Computed values

According to TASK, ordered WS0.5Se1.5 (No. 10) has a calculated smallest direct gap of 1.536 eV.
At the PBE level, ordered Si0.5Ge2.5N4 (No. 6) shows a calculated smallest direct gap of 2.576 eV.
At the LDA level, Na2CdSnSe4 (No. 12) (biaxially strained by -2.25% in the (010) plane) (remark: doubtful: the gap is so narrow that the bands may be crossed or inverted) shows a calculated smallest direct gap of 0.389 eV.
According to LDA, 3R-MoSSe (R3m) has a calculated smallest direct gap of 1.667 eV.
At the PBE0@PBE level, SrBiO2I (No. 63) shows a calculated smallest direct gap of 4.995 eV.
At the GLLB-SC level, InAlAs2 (F-43m) shows a calculated smallest direct gap of 1.424 eV.
Experiment gives MgTe (F-43m) at ambient pressure a band gap of 3.5 eV (quoted in the Experimental column of Table 1). At the PBE level, magnesium telluride (MgTe) (No. 194) (8 GPa) shows a calculated smallest direct gap of 0.728 eV.
At the HSE06 level, Pb3SnSe4 (No. 123) (uniaxial [110] strain of +2.4%, laterally clamped) shows a calculated smallest direct gap of 0.447 eV.
At the HSE06@PBE level, a sheet of arsenic tritelluride (As2Te3) shows a calculated smallest direct gap of 1.167 eV.
At the LAK level, ScInAl2O6 (P-3m1) (+2% uniaxial strain along [11-20]) shows a calculated smallest direct gap of 4.015 eV.
At the GLLB-SC level, ScInYGaN4 (P2/m) (-1.6% uniaxial strain along [100]) shows a calculated smallest direct gap of 0.912 eV.
At the r2SCAN level, La4HfTi3O14 (R-3m) (-1.2% biaxial strain in the (0001) plane) shows a calculated smallest direct gap of 3.520 eV.
According to GW (G0W0 from PBE), GaAl2As3 (No. 156) (at the lattice parameters of GaAl2P3) has a calculated smallest direct gap of 2.356 eV.
According to B3LYP, La3ScO6 (No. 146) has a calculated smallest direct gap of 5.576 eV.
At the PBE0 level, Li6PBi (P-6m2) (+1.5% biaxial strain in the (0001) plane) shows a calculated smallest direct gap of 2.252 eV.
Experimentally, LiCl (rock salt, Fm-3m) has a band gap of 9.4 eV (mostly low-temperature values). According to PBE0@PBE, wurtzite lithium chloride has a calculated smallest direct gap of 8.087 eV.